DFT results

Within r²SCAN, Au substituting for Ni in Heusler LiNi2Ge (space group Fm-3m) (1 in 16) is found to have a ΔE_sub of 0.73 eV.

Within PET-OMat-S (machine-learned potential), A15 trivanadium silicide (remark: doubtful: the cell is unstable against strain in DFT) is found to have a G_VRH of 70.57 GPa, a Young's modulus (Voigt–Reuss–Hill average) of 186.4 GPa, a C11 of 241.9 GPa, a C12 of 139.1 GPa, a C44 of 87.24 GPa and a ν_H of 0.321. In experiments on it, the Young's modulus is 213 GPa (ultrasonic), the C11 is 287.3 GPa (A15, single crystal, 298 K), the C12 is 151 GPa (single crystal, 77 K, ultrasonic), the C44 is 77.1 GPa (A15, single crystal, 77 K) and the Poisson's ratio is 0.298.

Neutral antisite selenium on the tin sublattice (site 2 of 2) in Sn2TaS3Se3 (space group P3m1, No. 156) (cell size N_atoms = 36) was studied in r²SCAN, where its density of states within about 0.4 eV of the Fermi energy equals 0.231 states/eV per atom.

The (1 1 0) surface of La5Mg4Ca (space group P4/mmm, No. 123) (film thickness 5.6 Å) was studied in HISS, where its calculated E_gap equals 0.00 eV.

Within r²SCAN, a slab model of the (0001) surface of Au2Pt3 (~12 Å thick ({111} of the parent cubic lattice), outermost Pt replaced by Pd) (remark: doubtful) is found to have a work function Φ of 5.29 eV.

RhMo5Nb6 (space group C2/m, No. 12) was studied in HSE, where its density of states within about 0.4 eV of the Fermi energy equals 0.466 states/eV per atom.

Within BEEF-vdW, sodium scandium diphosphate (space group C2, No. 5) (remark: doubtful) is found to have a CBM effective mass of 3.44 m₀.

Within GGA-PBEsol, bismuth incorporated on the hafnium sublattice (site 1 of 3) in a sheet of ZrHf3SeTe7 (substituted fraction x = 1/12) is found to have a calculated E_gap (HOMO-LUMO) of 0.000 eV.

Within HSE03, the (100) surface of Cs2IrFCl5 (space group I4mm) (3.6 Å film) is found to have a maximum local spin moment of 0.585 Bohr magnetons.

Silicon incorporated on the boron sublattice (site 2 of 2) in AlB2N3 (space group P-4m2, No. 115) (x_Si = 25%) was studied in HSE, where its calculated widest DOS gap near the Fermi level E_F equals 3.277 eV and its calculated E_gap (HOMO-LUMO) equals 0.000 eV.

Co3GaAl2In (space group C2/m) was studied in OFR2, where its net spin moment equals 0.15 μ_B/atom.

The (1 0 1) surface of Ni2ZrGe3 (space group I4/mmm, No. 139) (film thickness 7.7 Å) was studied in HSE, where its density of states within about 0.2 eV of the Fermi energy equals 0.451 states/eV per atom.

Within r²SCAN, Ge8Ru2AsP7 (space group P1, No. 1) (closely spaced dopants) (remark: doubtful: the reference from which the result counts may be unsound) is found to have an energy of the pair relative to the two isolated defects of 0.002 eV.

The (0 1 0) surface of SnPbSTe (space group P2_1/m, No. 11) (film thickness 6.5 Å) was studied in HSE12, where its calculated E_gap equals 1.02 eV.

Within r²SCAN, CoCu2Al4 (space group C2/m) is found to have a shortest interatomic contact of 2.481 angstrom.

Within HSE, Nb substituting for Ti (12-fold site) in Ti4Ga2AlGe5 (space group C2) (1 in 16) is found to have a density of states within about 0.4 eV of the Fermi energy of 0.350 states/eV per atom.

Gold incorporated on the rhodium sublattice (next to 12 Nb and 2 Rh) in Rh3Nb13 (space group Amm2, No. 38) (substituted fraction x = 1/6) was studied in r²SCAN+SOC (remark: doubtful: it includes the strain energy of another functional's geometry), where its ΔE_sub equals 0.65 eV.

Within r²SCAN, the (110) surface of LaOH (space group F-43m) (6.0 Å film) is found to have an ionization potential of 4.33 eV.

A neutral selenium-site vacancy (next to 2 Hf and 1 Zr) in ZrHfSe3Te (space group C2/m, No. 12) (36-atom supercell, elemental reference states) was studied in rMS-RPBEl (remark: doubtful: it includes the strain energy of another functional's geometry), where its formation energy equals 2.52 eV.

Cadmium incorporated on the tin sublattice in antiperovskite SnY3C (substituted fraction x = 1/8) was studied in GGA-PBEsol, where its density of states within about 0.4 eV of the Fermi energy equals 0.388 states/eV per atom.

Within r²SCAN+SOC, titanium incorporated on the vanadium sublattice in GaAgV (space group P4/nmm, No. 129) (substituted fraction x = 1/8) is found to have a density of states within about 0.4 eV of the Fermi energy of 0.475 states/eV per atom.

Bromine incorporated on the iodine sublattice (next to 2 In, 3 Rb and 1 Tl) in InTlRb2I4 (space group P2/m, No. 10) (substituted fraction x = 1/16) was studied in HSE, where its calculated widest DOS gap near the Fermi level E_F equals 3.373 eV and its calculated E_gap (HOMO-LUMO) equals 3.373 eV.

Within PBEsol+DMFT, NiRe3Y2Si4 (space group P-4m2, No. 115) is found to have a maximum PM-phase persistent d-shell moment of 0.011 Bohr magnetons, a max. instantaneous d moment of 1.008 Bohr magnetons and a mass enhancement factor of 1.014.

Within rVV10, U4SbPN4 (space group Cmmm, No. 65) is found to have a calculated E_gap of 0.00 eV.